Simulation summary

We ran HISS on triclinic ReWCr10 (space group P-1) and found that its DOS near EF (about ±0.4 eV) is 0.423 states/eV per atom.
When Pb2CdHgSe4 (space group I-42m) is calculated with HSEsol, the calculated direct gap Eg,dir is 1.196 eV.
We ran TM on monoclinic Hf2NbS5Te (space group Cm) (remark: doubtful: it includes the strain energy of another functional's geometry) and found that its heat of formation is -1.3 eV per atom.
We ran PBEsol on rhombohedral AgBC4PN3 (space group R3m) (under uniaxial strain of +2.4% in the [11-20] direction, other dimensions fixed) (remark: doubtful) and found that its hole effective mass (harmonic mean over directions) is 2.224 m0.
We ran r2SCAN on rhombohedral HgCd3Zn4Te8 (space group R3m) (+3.6% shear, axes [0001] and [1-100]) and found that its CBM effective mass is 0.08 m0.
We ran r2SCAN+rVV10 on hexagonal BN ([1-100] axis strained uniaxially by -1.2%) and found that its atomic volume is 9 Å^3/atom. As measured, unstrained BN (P63/mmc) has a volume of 9.04 Å³/atom (diffraction).
When triclinic Zn5Te2SSe2 (space group P1) (P1 ordering, 39% unlike pairs) is calculated with PET-OMAD-S (machine-learned potential), the heat of formation is -0.6 eV per atom.
We ran r2SCAN+rVV10 on triclinic Pb4Sb6S13 (space group P1) (pressurized to 1.5 GPa) and found that its a-axis lattice constant is 3.959 Å, its lattice parameter b is 16.26 Å, its cell parameter along the c axis is 17.25 Å, its crystallographic density Dx is 5.975 g/cm^3, its average nearest-neighbour interatomic distance is 2.561 Å and its shortest Sb–neighbor distance in the first coordination shell is 2.421 Å. Experiment gives Pb4Sb6S13 (robinsonite, P-1) at ambient pressure a density of 5.74 g/cm³ (calculated from X-ray cell).
We ran PET-OMat-S+D3(BJ) (machine-learned potential) on trigonal InGa7Te3Se5 (space group P3m1) and found that its c44 is 9.39 GPa and its Hill-averaged Poisson ratio is 0.255.
We ran r2SCAN on SiO2 (space group P212121) (-0.5% biaxial strain in the (001) plane) and found that its CBM effective mass is 0.53 m0. Experiment gives SiO2 (amorphous) an electron mass of 0.5 m_e (film, tunnelling effective mass, thermally grown thin oxide, Fowler-Nordheim tunnelling).
When orthorhombic GaIn5As3Sb3 (space group Pmm2) ([100] axis strained uniaxially by +1.2%) is calculated with PBEsol, the elastic strain energy is 0.880 meV per atom and the applied uniaxial stress (σ > 0 for tension) is 0.787 GPa.
When cubic PdTaF6 (space group Fm-3m) is calculated with SCAN (remark: doubtful: the average over energy may be far from the value at the Fermi level itself, and can even change the other way), the DOS near EF (about ±0.2 eV) is 1.086 states/eV per atom.
When trigonal SrRuFeO6 (space group P-31c) is calculated with HLE16, the maximum spin magnetic moment on a single atom is 2.866 Bohr magnetons.
We ran r2SCAN on rhombohedral LiVC2O6 (space group R-3) and found that its atomic volume is 9 Å^3/atom.
We ran r2SCAN+rVV10 on ZrCl2 (space group Fmm2) and found that its calculated E_gap is 1.0 eV.
When trigonal Cd3SeTe2 (space group P-3m1) is calculated with r2SCAN+rVV10, the heat of formation is -0.5 eV per atom.
When orthorhombic Zr2BAs (space group Cmcm) is calculated with MS1, the heat of formation is -0.8 eV per atom.
We ran rev-vdW-DF2 on monoclinic SnPtS2Te2 (space group P2/m) (under biaxial strain of +1.2% in the (001) plane) and found that its atomic volume is 25 Å^3/atom.
We ran r2SCAN+D3(BJ) on MAX-phase Ti2GaN and found that its atomic volume is 13 Å^3/atom.
When monoclinic YAgSe2 (space group C2/m) is calculated with r2SCAN, the crystallographic density Dx is 5.616 g/cm^3, the average nearest-neighbour interatomic distance is 2.699 Å, the a-axis lattice constant is 15.57 Å, the lattice parameter b is 4.190 Å, the cell parameter along the c axis is 7.216 Å and the β angle of the conventional unit cell is 117.0 degrees. In experiments on YAgSe2 (orthorhombic, AgErSe2 type, P212121), the density is 5.79 g/cm³ (X-ray density).
We ran MACE-MPA-0 (machine-learned potential) on tetragonal NbW2CrN2 (space group P4mm) and found that its lowest optical-branch frequency at the BZ center (negative for an imaginary mode) is 75.38 cm-1.
We ran r2SCAN on Al2SSeTe (space group P1) (P1 order with 52% unlike pairs) and found that its median energy of optical transitions is 5.851 eV and its total-energy difference E − E(ordered Cm) is -12.09 meV per atom.
We ran vdW-DF2 on rhombohedral In5Ga2PSb6 (space group R3m) (under biaxial strain of +2% in the (0001) plane) and found that its elastic strain energy is 5.638 meV per atom and its half-trace of the in-plane stress tensor (compression negative) is 1.216 GPa.
When moncheite (PtTe2) is calculated with rev-vdW-DF2, the atomic volume is 25 Å^3/atom. Measurements on PtTe2 (P-3m1) find a volume of 24.43 Å³/atom (diffraction).